Crystal, Space group, Case, Functional, Remark, Result, observed
thallium bismuth sulfide, R-3m, "biaxial ε∥ = +1.5%, (0001) plane", r²SCAN, -, theoretical smallest direct gap 0.568 eV, unstrained TlBiS2 (R-3m): band gap = 0.4 eV
PdZrGe2Si2, C2, same cell size and shape as ZrNiGe2Si2, PBEsol, -, mean distance to the nearest neighbour 2.628 Å; mean distance from the Pd site to its 10 nearest neighbours 2.762 Å, -
Cd2AsI, P-6m2, under an applied pressure of 1 GPa, LDA, -, theoretical band gap 0.00 eV, -
NbZrPbCaO6, P4mm, under an applied pressure of 5 GPa, PBEsol, -, density of states within about 0.2 eV of the Fermi level 0.355 states/eV per atom, -
C15 Al2Sc, -, -, PW91, -, density of states within about 0.2 eV of the Fermi level 0.604 states/eV per atom, -
copper dialuminide, I4/mmm, -, rVV10, -, theoretical band gap 0.00 eV, "CuAl2 (CuAl2 type, I4/mcm): band gap = 0 eV (a metal, no gap)"
GaSBr, Pmmn, -, r²SCAN, -, hole mass (harmonic mean over directions) 0.679 m_e, -
Mn4HgPb, P-6m2, -2.4% biaxial strain in the (10-10) plane, SevenNet-0 (machine-learned potential), -, "energy relative to the unstrained cell 5.997 meV/atom; mean in-plane stress, positive in tension -2.288 GPa", -
ordered Hf0.5Zr0.5GeO4, Pmmm, "biaxial ε∥ = -1%, (001) plane", PBE, -, theoretical band gap 1.10 eV, -
Ba2ZrTiO6, P4/mmm, -, PBE, -, theoretical band gap 2.33 eV, "Ba2ZrTiO6 (alloy, Pm-3m): band gap = 3.3 eV (diffuse reflectance)"
ordered Hf0.8Zr0.2C, I4/mmm, -, PBE, without LO-TO splitting, highest zone-center phonon 598 cm⁻¹, -
Al2NiCo, Fm-3m, -, PBE, -, lowest optical phonon at the zone centre (negative if imaginary) 197.6 cm⁻¹, -
ReMoTe4, -, 2D sheet, PBEsol, -, work function 4.39 eV, -
PtTiHfSe6, P3m1, -, PBE, doubtful: it includes the strain energy of another functional's geometry, formation energy -0.94 eV per atom, -
C14 TiCr2, P63/mmc, -, PET-OMat-S (machine-learned potential), -, volume 13.4 Å³ per atom, volume = 14.05 Å³/atom (diffraction)
4H-silicon carbide, -, -, GFN1-xTB (tight binding), -, theoretical smallest direct gap 3.118 eV, "SiC (3C, F-43m): smallest direct gap = 6.0 eV (298 K)"